Simulation summary

| formula | symmetry | system | theory | remark | result | experimental value |
|---|---|---|---|---|---|---|
| CoPt | - | (11-20) surface slab, film thickness ~8 Å, {110}-oriented with respect to the parent cubic axes, Ni in place of the outermost Co | DFT (LDA) | - | density of states N(E) averaged over approximately EF ± 0.2 eV 1.437 states/eV per atom; spin polarization P close to the Fermi level -57.88 %; maximum local spin moment 1.867 Bohr magnetons | - |
| NaCrSe2 | R-3m | - | DFT-PBE | - | atomic volume 21.0 A^3/atom | volume 20.50 Å³/atom (300 K, diffraction) |
| B1 holmium nitride (001) surface | - | 4.8 Å slab | DFT-PBEsol | - | maximum local spin moment 3.805 Bohr magnetons | - |
| pyrite-type iridium disulfide (001) surface | - | 11.3 Å slab | DFT-PBEsol | - | density of states N(E) averaged over approximately EF ± 0.2 eV 0.356 states/eV per atom | - |
| scheelite-type lead tungstate (001) surface | I41/a, no. 88 | 6.0 Å slab | DFT-r2SCAN | - | VBM depth below vacuum 7.55 eV | - |
| nickel germanide (010) surface | Pmmn, no. 59 | 10.1 Å slab | DFT-r2SCAN | doubtful: it includes the strain energy of another functional's geometry | surface energy σ 1.21 J/m² | - |
| GaB2As3 (100) surface | Imm2, no. 44 | 7.2 Å slab | PBE+D3 | - | VBM depth below vacuum 5.02 eV | - |
| Sn3Se2S4 | P-1, no. 2 | - | PBE+D3(BJ) | - | hole conductivity effective mass (directional harmonic mean) 0.711 mₑ | - |
| ZrO2 | P42/nmc | (100) surface, 10.9 Å film | DFT-PBE | - | mean NN distance 2.039 Å; extent of the slab's atomic coordinates along the surface normal 9.460 Å; separation of the closest pair of atoms 2.010 Å | - |
| PtNiGeSi (100) surface | Pmn21, no. 31 | 5.3 Å slab | DFT-PBE | - | density of states at the Fermi level 0.492 states/eV per atom | - |
| CaLaAlO4 | I4mm, no. 107 | Zn(Al) center, 1 out of 5 | DFT-r2SCAN | - | cell parameter a 3.710 Å; lattice parameter c 12.47 Å; average distance from the impurity site to the 5 nearest atoms 1.952 Å; relative change in volume per atom 1.569 % | - |
| potassium telluride | Fm-3m, no. 225 | - | rSCAN | doubtful: it includes the strain energy of another functional's geometry | heat of formation -1.19 eV/atom | - |